First-principles data

When MgAu₂SnS₄ (space group P4̄2m) is calculated with OFR2, the mean atomic volume is 23.1 Å^3/atom.
We ran SCAN+rVV10 on CaMgGa₄ (space group P6/mmm) and found that its formation enthalpy is -0.39 eV/atom.
We ran PBEsol on FeCoNi₂ (space group I4/mmm) (biaxially strained by -2.4% in the (001) plane) and found that its net spin moment is 1.39 μ_B/atom.
Measurements on MgCu2O3 (Pmmn) find a volume of 9.94 Å³/atom (diffraction). When MgCu2O3 (space group Pmmn) is calculated with PBEsol, the mean atomic volume is 9.9 Å^3/atom.
We ran HSE06 on Pt₆GaGe (space group I4̄2m) (biaxially strained by +0.8% in the (001) plane) and found that its computed electronic band gap is 0.00 eV.
When Ni₅S₅O₃ (space group Cm) is calculated with r²SCAN, the mean atomic volume is 13.1 Å^3/atom.
Measurements on CaH2 (Pnma) find a density of 1.9 g/cm³ (298 K). We ran HSE06 on Ni2In-type calcium dihydride (P63/mmc symmetry prior to optimization) and found that its a-axis lattice constant is 3.808 Å, its cell length c is 5.349 Å, its D_calc is 2.081 g/cc, its nearest-neighbor distance averaged over all atoms is 2.323 Å and its shortest interatomic distance involving Ca is 2.199 Å.
In the lab, unstrained SiC (3C, F-43m) shows a hole mass of 0.45 m_e. We ran GLLB-SC on 3C-SiC (space group F-43m) (+2% biaxial strain in the (111) plane, other dimensions held) and found that its hole effective mass (harmonic mean over directions) is 0.473 m0.